tetragonal CaRuP(101) surface (P4/nmm, no. 129), 10.4-Å-thick slab; MS-PBEl (remark: doubtful: it includes the strain energy of another functional's geometry); E_surf: 1.0 J/m2
monoclinic Cd₂ZnWO₆ (P2₁/c, no. 14), substitutional Sb impurity at the Zn site (Sb(Zn)), substitution level 1/4; DFT (r2SCAN); calculated largest E_g near the Fermi energy: 0.840 eV; calculated HOMO-LUMO energy gap ΔE_HL: 0.000 eV
orthorhombic La₂Au₃Al₄Si₂ (Cmmm, no. 65), neutral native La interstitial (Laᵢ), 33 atoms per supercell, pure elements as reference; MACE-MPA-0 (machine-learned potential); E_form: 1.9 eV
tetragonal MnFeAl₂(100) surface (I4̄m2, no. 119), 3.6-Å-thick slab; DFT (r2SCAN) (remark: doubtful: it includes the strain energy of another functional's geometry); E_surf: 2.2 J/m2
cubic RuRh₃(111) surface (Pm3̄m, no. 221), 8.7-Å-thick slab; DFT (PBEsol) (remark: doubtful); electronic DOS in a window of about ±0.2 eV centered on the Fermi energy: 1.341 states/eV per atom
In2Ga4AsSb5 (P3m1), Sn substituting for Sb (site 3 of 5), 1 in 15; DFT (PBEsol) (remark: doubtful: the moment doesn't fit the electron count, so bands are partly filled on this k-mesh); calculated HOMO-LUMO energy gap ΔE_HL: 0.000 eV
orthorhombic ZrPdIn₂(001) surface (Cmcm, no. 63), 6.9-Å-thick slab; DFT (r2SCAN); E_surf: 1.5 J/m2
CoSb2O3Br2 (P-1); HISS (remark: not the ground state); calculated band gap: 3.9 eV
tetragonal VMoFe₂(110) surface (P4/mmm, no. 123), 5.8-Å-thick slab; DFT (PBEsol) (remark: doubtful); electronic DOS in a window of about ±0.2 eV centered on the Fermi energy: 1.192 states/eV per atom; spin polarisation of the electronic states near the Fermi level: -25.30 %; maximum atom-resolved spin moment: 1.174 Bohr magnetons
rhombohedral Ca₂PdAl₃ (R3̄m, no. 166), substitutional Ga impurity at the Al site (Ga(Al)), substitution level 1/12; BEEF-vdW; electronic DOS in a window of about ±0.4 eV centered on the Fermi energy: 0.483 states/eV per atom
monoclinic Pt₂Pd₂Ni₅(100) surface (C2/m, no. 12), 20.8-Å-thick slab; hybrid DFT (HSE06) (remark: doubtful: the cells may be in different spin or electronic states, so their differences needn't come from the stated change); spin polarisation of the electronic states near the Fermi level: -15.42 %
monoclinic Sr₂YTaO₆ (P2₁/c, no. 14); MACE-MPA-0 (machine-learned potential); cell volume per atom: 15 A^3/atom [measured: volume 14.04 Å³/atom (293 K, diffraction)]